First-principles data

Within PBE0@PBE, MgZn3O4 [P3m1] is found to have a theoretical minimum direct energy gap of 3.744 eV. In the lab, Mg0.25Zn0.75O (alloy, wurtzite, P63mc) shows a band gap of 3.8 eV (film, 300 K, optical absorption). brucite MgH2O2 ([0001]–[1-100] shear strain: +4.5%) was studied in PBE+D3(BJ) (remark: without LO-TO splitting), where its highest phonon wavenumber at q = 0 (without LO–TO splitting) equals 3749 cm^-1. In experiments on unstrained MgH2O2 (brucite, P-3m1), the highest zone-centre phonon is 3697 cm⁻¹ (powder, FTIR). Within AM05, Bi3 Ge1 [Cm, No. 8] (keeping the Bi3Sb lattice) is found to have a DOS within ~0.2 eV of EF of 0.596 states/eV per atom. Within MS2, Ba1 Hf2 O6 Pb1 [P4/mmm, No. 123] is found to have a theoretical electronic band gap of 3.60 eV. Within PBEsol, Al1 In1 P1 Sb1 [Pmm2, No. 25] is found to have a longest center-to-vertex distance in the Al coordination polyhedron of 2.634 Å. ZnSn2O5 [Cmcm] was studied in PBEsol, where its formation energy per atom equals -1.63 eV per atom. Si4 Ti1 V1 [Amm2, No. 38] (uniaxial strain ε = -1.5% along [001]) was studied in PBE, where its DOS within ~0.2 eV of EF equals 0.527 states/eV per atom, its E_strain equals 1.516 meV/atom and its applied uniaxial stress (σ > 0 for tension) equals -2.276 GPa. Ag3 Cu3 Sn2 [Pmm2, No. 25] was studied in MACE-MPA-0 (machine-learned potential), where its lowest zone-center optical phonon frequency (negative if imaginary) equals 58.02 cm^-1. Within PBEsol, CuAl3 [P4/mmm] is found to have a volume per atom of 14.7 Å³ per atom. Ga4Se3S [P3m1] (+2% biaxial strain in the (0001) plane) was studied in SevenNet-0+D3(BJ) (machine-learned potential), where its volume per atom equals 24.6 Å³ per atom. 2H-WSe2 was studied in PBE+D3(BJ), where its theoretical minimum direct energy gap equals 1.561 eV. Experimentally, it has a smallest direct gap of 1.73 eV (2H). C1 Hf1 O4 [Cc, No. 9] was studied in PBE, where its electron band mass equals 1.35 m0. ordered Ta0.5Nb0.5N [P-6m2, No. 187] (+2% isotropic strain within the (0001) plane) was studied in revPBE, where its DOS within ~0.2 eV of EF equals 0.209 states/eV per atom and its average Fermi velocity equals 4.665 10⁵ m/s. Ge1 Mo1 Si5 W2 [Cm, No. 8] (+3% isotropic strain within the (100) plane) was studied in r2SCAN, where its longest center-to-vertex distance in the Mo coordination polyhedron equals 2.701 Å and its lattice strain Δd/d0 of the (100) planes equals -0.882 %. ordered W0.5Mo0.5 [Cmmm, No. 65] was studied in RPBE, where its theoretical electronic band gap equals 0.00 eV. Within vdW-DF2, stannite Cu2ZnGeTe4 (remark: doubtful: it includes the strain energy of another functional's geometry) is found to have a formation energy per atom of -0.02 eV per atom. CoTi [R-3m] was studied in PBEsol, where its formation energy per atom equals -0.09 eV per atom. When CoTi (Pm-3m) is measured, the formation enthalpy is -82.6 kJ/mol, or -0.428 eV/atom (298 K, direct synthesis calorimetry). Within PET-OMat-S (machine-learned potential), Be1 Li1 P1 [P4/nmm, No. 129] is found to have an elastic constant C44 of 42.62 GPa, a ν_VRH of 0.192, a longitudinal sound speed in the polycrystalline material of 7.741 km s⁻¹, a polycrystalline transverse sound velocity of 4.778 km s⁻¹ and a Debye temperature from elastic constants of 667.4 K. Within r2SCAN, Al1 Fe1 [Pm-3m, No. 221] (uniaxial strain ε = +2% along [001]) (remark: without LO-TO splitting) is found to have a highest phonon wavenumber at q = 0 (without LO–TO splitting) of 399 cm^-1. Within LAK, Al1 Ga2 In1 O6 [Cm, No. 8] is found to have an electron band mass of 0.28 m0. Nb1 O9 Sr3 Ti2 [P4/mmm, No. 123] (-4.5% isotropic strain within the (001) plane) was studied in PBE, where its cell parameter a equals 3.808 Å, its lattice parameter c equals 12.33 Å, its theoretical density equals 5.531 g/cm3, its avg. NN distance rNN equals 2.087 Å, its minimum first-shell distance around Nb equals 1.904 Å and its longest center-to-vertex distance in the Nb coordination polyhedron equals 2.058 Å. Pb1 Se2 Zn1 [P3m1, No. 156] was studied in PBEsol, where its formation energy per atom equals -0.43 eV per atom. Within PBEsol, Fe1 Ni1 P1 [Pm, No. 6] (+1% isotropic strain within the (010) plane) (remark: doubtful) is found to have a DOS within ~0.2 eV of EF of 0.471 states/eV per atom and an electron spin polarization in an energy window around EF of -58.69 %. Ag11 Cu1 Sn4 [Pmm2, No. 25] (-2.4% isotropic strain within the (001) plane) was studied in LDA (remark: doubtful: the k-mesh, or the interpolation on it, may be too coarse), where its DOS within ~0.4 eV of EF equals 0.270 states/eV per atom. Mo1 S2 Se2 W1 [P-6m2, No. 187] (uniaxial strain ε = +1% along [1-100]) was studied in PET-OMat-S+D3(BJ) (machine-learned potential), where its volume per atom equals 18.7 Å³ per atom. Mo1 Te4 Ti1 [P-3m1, No. 164] (keeping the HfTiTe4 lattice) was studied in rev-vdW-DF2, where its DOS within ~0.2 eV of EF equals 0.588 states/eV per atom. InGa3P4 [Cm] (+1.2% biaxial strain in the (100) plane) was studied in PET-MAD-S 1.6 (machine-learned potential), where its E_strain equals 3.074 meV/atom and its half-trace of the in-plane stress tensor (compression negative) equals 1.910 GPa. Al1 N6 Sc5 [R3, No. 146] (keeping the Ga5AlN6 lattice) was studied in LDA, where its electron band mass equals 1.66 m0. ordered InP0.25As0.75 [I-42m, No. 121] was studied in WC, where its volume per atom equals 27.4 Å³ per atom. K1 Nb1 S3 [R3m, No. 160] was studied in PBEsol (remark: doubtful: the gap is so narrow that the bands may be inverted), where its hole effective mass mh* harmonically averaged over directions equals 0.631 m0. A 2D sheet of Hf1 Se8 Sn2 Zr1 (-1.5% equibiaxial in-plane strain) was studied in PBEsol, where its E_strain equals 5.194 meV/atom and its mean in-plane stress (σxx + σyy)/2 (negative in compression) equals -1.218 N/m. perovskite CsCdF3 (uniaxial strain ε = -2% along [110]) was studied in PBE, where its E_strain equals 1.428 meV/atom and its applied uniaxial stress (σ > 0 for tension) equals -1.222 GPa.